When unstrained MoB (I41/amd) is measured, the volume is 10.23 Å³/atom (diffraction).
Q: What does OFR2 give for alpha-MoB (+0.8% biaxial strain parallel to (100))?
A: The mean atomic volume is 10 Å3/atom.

Q: What does DFT-PBEsol give for In2SbAlAs4 in R3m, No. 160?
A: The mean density of states in a window of roughly ±0.2 eV centred on EF is 0.142 states/eV per atom.

Q: What does DFT-HSE06 give for CoTe5 in P2/m (at 1 GPa) (remark: doubtful)?
A: The lowest optical phonon frequency at Γ (imaginary shown as negative) is -52.82 cm^-1.

Q: What does LDA+SOC give for BaSr3O4 in Pm-3m, No. 221 (+2% biaxial strain parallel to (001)) (remark: without LO-TO splitting)?
A: The ω_max(Γ) is 319 cm^-1.

Q: What does DFT-r2SCAN give for RbBe2F5 in C2, No. 5 ([010], [100] shear strain component = +1.5%)?
A: The ⟨dNN⟩ is 1.682 Å, the d_min(F–first shell) is 1.488 Å and the longest F bond length in the first coordination shell is 1.578 Å.

Task: estimate the PET-OMAD-S (machine-learned potential) result for InGa6N7 in R3m, No. 160.
Answer: VRH shear modulus G 88.32 GPa, VRH Young's modulus 225.6 GPa, C11 306.3 GPa, C12 106.7 GPa, C13 85.55 GPa and C33 352.5 GPa

Q: What does r2SCAN+rVV10 give for Pt4Te4SSe3 in Cm, No. 8?
A: The lowest optical phonon frequency at Γ (imaginary shown as negative) is 85.74 cm^-1.

Task: estimate the DFT (LDA) result for Al4P2AsSb in R3m, No. 160.
Answer: mean atomic volume 23 Å3/atom

Task: estimate the SevenNet-l3i5 (machine-learned potential) result for Ni5Ge in Cmmm.
Answer: VRH shear modulus G 66.57 GPa, VRH Young's modulus 179.3 GPa, Voigt-Reuss-Hill Poisson ratio ν_VRH 0.347, longitudinal wave velocity of the polycrystalline aggregate 5.595 km s⁻¹, polycrystalline shear wave velocity 2.709 km s⁻¹ and θD from elastic constants 405.5 K

Q: What does SevenNet-l3i5 (machine-learned potential) give for KBa2AsO5 in Immm, No. 71?
A: The mean atomic volume is 17 Å3/atom.

Task: estimate the DFT-r2SCAN result for MgHgZnCdTe4 in Cm, No. 8 (-3% biaxial strain parallel to (010)).
Answer: lowest optical phonon frequency at Γ (imaginary shown as negative) 22.63 cm^-1

Task: estimate the rVV10 result for YScGa2N4 in P4/mmm, No. 123.
Answer: theoretical band gap Eg 0.0 eV

Task: estimate the DFT-PBEsol result for CdCl3 in C2.
Answer: highest Γ-point phonon frequency of the simulation cell 288.1 cm^-1

Q: What does DFT-r2SCAN give for Cu3Rh in P63/mmc, No. 194?
A: The theoretical density is 10.04 g/cm³, the ⟨dNN⟩ is 2.558 Å, the lattice parameter a is 5.175 Å, the lattice constant c is 4.187 Å and the mean Rh-site bond distance (CN = 12) is 2.586 Å.

Q: What does DFT-HSE06 give for MgAg2SnSe3Te in Cm, No. 8?
A: The mean atomic volume is 29 Å3/atom.

Q: What does PET-MAD-S 1.6 (machine-learned potential) give for SrP4 in P21/c, No. 14?
A: The enthalpy of formation is -0.6 eV/atom.